DFT results

Within rev-vdW-DF2, Ge4 S1 Se1 Te2 (Pm, monoclinic) is found to have a lattice constant a of 4.467 Å, a lattice parameter b of 4.010 Å, a c of 11.37 Å, a crystallographic density D<sub>x</sub> of 5.355 g cm⁻³, an average distance from each atom to its closest neighbor of 2.581 Å and a cell angle beta (conventional cell) of 90.58 °.
Within r2SCAN, a Se substitutional on As (Se<sub>As</sub>) (site 1 of 3) in ordered InP<sub>0.25</sub>As<sub>0.75</sub> (R3m, no. 160) (1 in 12) is found to have a lattice constant a of 4.310 Å, a c of 41.97 Å, a mean distance between the dopant and its 4 nearest neighbours of 2.750 Å and a relative variation of the volume per atom of 1.284 %.
Within r2SCAN, Ga6P5As (P3m1) is found to have a lattice constant a of 3.867 Å and a c of 19.14 Å.
Within PBE+D3(BJ), TaPtS<sub>2</sub>Se<sub>2</sub> (P-3m1, no. 164) is found to have a lattice constant a of 3.511 Å and a c of 11.04 Å.
A Nb substitutional on Ti (Nb<sub>Ti</sub>) (6-fold site) in ordered Hf<sub>0.5</sub>Ti<sub>0.5</sub>O<sub>2</sub> (Cm, no. 8) (1 in 8) was studied in PBE, where its lattice constant a equals 12.90 Å, its lattice parameter b equals 3.916 Å, its c equals 6.829 Å, its mean distance between the dopant and its 6 nearest neighbours equals 2.042 Å and its relative variation of the volume per atom equals 0.917 %.
A Sb substitutional on Mn (Sb<sub>Mn</sub>) in Mg<sub>3</sub>MnTe<sub>4</sub> (P-4m2, no. 115) (1 in 4) was studied in PBE, where its lattice constant a equals 4.638 Å, its c equals 12.75 Å, its mean distance between the dopant and its 4 nearest neighbours equals 3.040 Å and its relative variation of the volume per atom equals 2.153 %.
Within r2SCAN, Si<sub>3</sub>C (P3m1, no. 156) is found to have a lattice constant a of 3.420 Å and a c of 17.80 Å.
Experimentally, Ti3InN (Pm-3m) has a = 4.19 Å (perovskite) and a density of 6.15 g/cm³ (cubic, X-ray density). antiperovskite Ti<sub>3</sub>InN was studied in PBE, where its lattice constant a equals 4.201 Å, its crystallographic density D<sub>x</sub> equals 6.102 g cm⁻³, its average distance from each atom to its closest neighbor equals 2.274 Å and its average distance from In to its 12 nearest neighbors equals 2.970 Å.
Re<sub>2</sub>Cr (P-3m1, no. 164) was studied in PBE, where its lattice constant a equals 2.728 Å, its c equals 6.560 Å, its crystallographic density D<sub>x</sub> equals 16.67 g cm⁻³, its average distance from each atom to its closest neighbor equals 2.652 Å and its shortest interatomic contact equals 2.652 Å.
When CrN (Fm-3m) is measured, a = 4.14 Å (fcc metal lattice, 298 K) and the density is 6.12 g/cm³ (fcc). Within PBEsol, rock-salt CrN (remark: not the ground state) is found to have a lattice constant a of 4.052 Å, a crystallographic density D<sub>x</sub> of 6.588 g cm⁻³, an average distance from each atom to its closest neighbor of 2.026 Å and a shortest interatomic contact of 2.026 Å.
Within PBEsol, a N substitutional on O (N<sub>O</sub>) (site 3 of 6) in ordered Ga<sub>1.5</sub>Al<sub>0.5</sub>O<sub>3</sub> (Cm, no. 8) (8.33% N) is found to have a lattice constant a of 12.25 Å, a lattice parameter b of 3.012 Å, a c of 5.786 Å, a mean distance between the dopant and its 4 nearest neighbours of 1.999 Å and a relative variation of the volume per atom of 1.042 %.
Within PBEsol, Ga substituting for In in zinc-blende InAs (F-43m) (1 in 16) is found to have a lattice constant a of 6.065 Å, a mean distance between the dopant and its 4 nearest neighbours of 2.486 Å and a relative variation of the volume per atom of -1.294 %.
Within PBE, a (001) film of Mo (about 8 Å thick) is found to have a lattice constant a of 3.158 Å, an average distance from each atom to its closest neighbor of 2.659 Å and a vertical distance between the top and bottom atoms of 6.021 Å.
Within LDA, NbPt<sub>2</sub>Si<sub>3</sub> (Pmc2<sub>1</sub>, no. 26) is found to have a lattice constant a of 3.547 Å, a lattice parameter b of 9.244 Å and a c of 5.458 Å.
Within PBE, Li2AgAl3O6 (C2/m) is found to have a lattice constant a of 10.66 Å, a lattice parameter b of 2.874 Å and a c of 8.524 Å.
Within PBEsol, PtHgIn (P3m1) is found to have a lattice constant a of 4.517 Å and a c of 10.97 Å.
Within PBEsol, ordered TiSi<sub>0.5</sub>Ge<sub>0.5</sub> (P-6m2, no. 187) is found to have a lattice constant a of 3.474 Å, a c of 6.478 Å, a crystallographic density D<sub>x</sub> of 4.818 g cm⁻³, an average distance from each atom to its closest neighbor of 2.567 Å and a shortest interatomic contact of 2.556 Å.
IrPtGeSi (Pm, no. 6) (under -1.5% of biaxial strain in the (001) plane (on the ordered crystal's own axes)) was studied in PBE, where its lattice constant a equals 5.458 Å, its lattice parameter b equals 3.585 Å and its c equals 6.307 Å.
Bi<sub>2</sub>Sb<sub>2</sub>SeTe<sub>5</sub> (R3m, no. 160) was studied in PBE+D3(BJ), where its lattice constant a equals 4.288 Å and its c equals 59.38 Å.
CoZnTe<sub>2</sub> (P-3m1, no. 164) was studied in PBEsol, where its lattice constant a equals 4.188 Å, its c equals 5.153 Å, its crystallographic density D<sub>x</sub> equals 8.051 g cm⁻³, its average distance from each atom to its closest neighbor equals 2.618 Å and its shortest interatomic contact equals 2.576 Å.
N substituting for O (4-fold site) in Pt3PO4F3 (R3) (12.5% N) was studied in PBE, where its lattice constant a equals 11.50 Å, its c equals 4.686 Å, its d<sub>avg</sub> (doped site to nearest atom) equals 1.798 Å and its relative variation of the volume per atom equals -1.127 %.
In experiments on SrRu2As2 (I4/mmm), a = 4.171, c = 11.184 Å (ThCr2Si2-type tetragonal, powder XRD). Within PBEsol, SrRu<sub>2</sub>As<sub>2</sub> (I4/mmm, no. 139) is found to have a lattice constant a of 4.165 Å, a c of 10.98 Å, a crystallographic density D<sub>x</sub> of 7.668 g cm⁻³, an average distance from each atom to its closest neighbor of 2.592 Å and a shortest interatomic contact of 2.410 Å.
In the lab, CsCd4As3 (P4/mmm) shows a = 4.499, c = 10.787 Å (200 K, diffraction). Within r2SCAN, CsCd<sub>4</sub>As<sub>3</sub> (P4/mmm, no. 123) is found to have a lattice constant a of 4.540 Å and a c of 10.95 Å.
CdHgSSe (P3m1, no. 156) was studied in LDA, where its lattice constant a equals 4.181 Å and its c equals 6.849 Å.
O substituting for N in TiN (P63/mmc) (1 in 18) was studied in PBEsol, where its lattice constant a equals 2.909 Å, its c equals 5.080 Å, its mean distance between the dopant and its 6 nearest neighbours equals 2.146 Å and its relative variation of the volume per atom equals 0.078 %.
ScTaGe<sub>4</sub> (F222, no. 22) was studied in PBE, where its lattice constant a equals 5.161 Å, its lattice parameter b equals 8.830 Å, its c equals 9.046 Å, its crystallographic density D<sub>x</sub> equals 8.321 g cm⁻³, its average distance from each atom to its closest neighbor equals 2.698 Å and its shortest interatomic contact equals 2.690 Å.
Within r2SCAN, Ti<sub>2</sub>WGe<sub>6</sub> (C222, no. 21) is found to have a lattice constant a of 4.891 Å, a lattice parameter b of 8.477 Å, a c of 6.706 Å, a crystallographic density D<sub>x</sub> of 8.545 g cm⁻³, an average distance from each atom to its closest neighbor of 2.633 Å and an average distance from Ge to its 10 nearest neighbors of 2.752 Å.
Measurements on In (I4/mmm) find a = 3.25, c = 4.95 Å (tetragonal). Within r2SCAN, face-centered tetragonal In (remark: doubtful: the k-mesh, or the interpolation on it, may be too coarse) is found to have a lattice constant a of 3.380 Å and a c of 4.597 Å.
Within PBE, a Ga substitutional on Si (Ga<sub>Si</sub>) (next to 4 Ge, 5 Ni and 1 Pt) in Pt<sub>2</sub>Ni<sub>2</sub>GeSi<sub>3</sub> (P4mm, no. 99) (under -2% of biaxial strain in the (001) plane, 1 in 12) is found to have a lattice constant a of 3.291 Å, a c of 10.04 Å, a mean distance between the dopant and its 10 nearest neighbours of 2.660 Å and a relative variation of the volume per atom of 0.338 %.
Within r2SCAN, a Te substitutional on As (Te<sub>As</sub>) (next to 3 Al and 1 Ga) in Ga<sub>2</sub>AlAs<sub>3</sub> (P2<sub>1</sub>, no. 4) (1 in 12) is found to have a lattice constant a of 4.096 Å, a lattice parameter b of 6.619 Å, a c of 10.60 Å, a mean distance between the dopant and its 4 nearest neighbours of 2.699 Å and a relative variation of the volume per atom of 3.144 %.
In experiments on LiNbO3 (R-3), a = 5.212, c = 14.356 Å (diffraction). ilmenite-type LiNbO<sub>3</sub> was studied in PBEsol, where its lattice constant a equals 5.195 Å and its c equals 14.17 Å.
InGa<sub>5</sub>Te<sub>6</sub> (Cm, no. 8) was studied in r2SCAN+D3(BJ), where its lattice constant a equals 7.123 Å, its lattice parameter b equals 12.34 Å, its c equals 8.871 Å, its crystallographic density D<sub>x</sub> equals 5.434 g cm⁻³, its average distance from each atom to its closest neighbor equals 2.574 Å and its cell angle beta (conventional cell) equals 105.5 °.